crystal, symmetry, system, theory, result, experiment
hexagonal EuCdSi, "P6_3/mmc, #194", -, DFT-r2SCAN, V/N 24.5 Å3/atom, -
orthorhombic BaTe2O7, "Imma, #74", -, DFT-r2SCAN, ρ 5.76 g cm⁻³; signed distance to the hull of all other phases (positive above) 70 meV atom⁻¹; cohesive energy per atom 4.13 eV atom⁻¹, -
cubic Ti2VAl, "Fm-3m, #225", -, DFT-PBE, total magnetic moment per atom 0.34 μB per atom, -
cubic CsBiF6 (cesium hexafluorobismuthate), "Fm-3m, #225", -, PBE0, formation enthalpy -2.29 eV atom⁻¹, -
triclinic KHAs2O6, "P1, #1", -, DFT-HSE06, V/N 16.9 Å3/atom, "KHAs2O6 (P21/c): volume = 13.29 Å³/atom (293 K, diffraction)"
MoSi2N4, P63/mmc, no spin, DFT-r2SCAN, V/N 10.4 Å3/atom, -
monoclinic MoS2 (molybdenum disulfide), "Cm, #8", -, DFT-PBE, total magnetic moment per atom 0.00 μB per atom, -
orthorhombic Cs2PtP2, "Cmcm, #63", -, r2SCAN+rVV10, total magnetic moment per atom 0.00 μB per atom, -
tetragonal BaMg2Ir2, "I4/mmm, #139", -, DFT-r2SCAN, formation enthalpy -0.28 eV atom⁻¹, -
monoclinic Pb2CdTeO6, "P2_1/c, #14", -, DFT-r2SCAN, ρ 8.86 g cm⁻³; signed distance to the hull of all other phases (positive above) 16 meV atom⁻¹; cohesive energy per atom 3.87 eV atom⁻¹, Pb2CdTeO6 (monoclinic): density = 8.932 g/cm³ (calculated from X-ray cell)
cubic Ta2Rh6B, "Fm-3m, #225", -, DFT-r2SCAN, formation enthalpy -0.63 eV atom⁻¹, -
tetragonal Mg2Ti2NbN5, "I4_1/a, #88", without spin polarization, DFT-r2SCAN, V/N 9.9 Å3/atom, -
MgNiBi, Pnma, -, DFT-r2SCAN, V/N 19.9 Å3/atom, -
rhombohedral NiMn2FeO6, "R3, #146", -, DFT-r2SCAN, ρ 5.41 g cm⁻³; cohesive energy per atom 4.98 eV atom⁻¹, -
tetragonal LaGdBi, "I4/mmm, #139", -, DFT-r2SCAN, compression modulus 53 GPa, -
hexagonal NaPd2Tl, "P6_3/mmc, #194", -, DFT-r2SCAN, total magnetic moment per atom 0.00 μB per atom, -
rhombohedral BaPbTe2, "R-3m, #166", -, r2SCAN+rVV10, V/N 38.8 Å3/atom, -
hexagonal MoCoP2, "P6_3/mmc, #194", -, DFT-r2SCAN, compression modulus 220 GPa, -
trigonal PbCdSe2, "P3m1, #156", -, "a Pourbaix diagram (r2SCAN+rVV10, with tabulated energies of ions and oxides)", largest thermodynamic driving force for aqueous decomposition at pH 13 over the −0.7 to 0.7 V potential window 0.63 eV atom⁻¹, -
trigonal Cs3NaBe2F8, "P-3m1, #164", -, DFT-r2SCAN, computed band gap 7.79 eV, -
orthorhombic SbOF (antimony(III) oxyfluoride), "Pna2_1, #33", -, DFT-r2SCAN, total magnetic moment per atom 0.00 μB per atom, -
hexagonal WPt3, "P6_3/mmc, #194", -, DFT-PBE, V/N 15.6 Å3/atom, -
Ni3CuAl2, P-3m1, -, DFT-r2SCAN, ρ 7.12 g cm⁻³; signed distance to the hull of all other phases (positive above) 12 meV atom⁻¹; cohesive energy per atom 4.65 eV atom⁻¹; density of states at the Fermi level 0.54 per eV per atom, -
hexagonal NaBaYF6, "P-62c, #190", -, DFT-r2SCAN, V/N 13.9 Å3/atom, -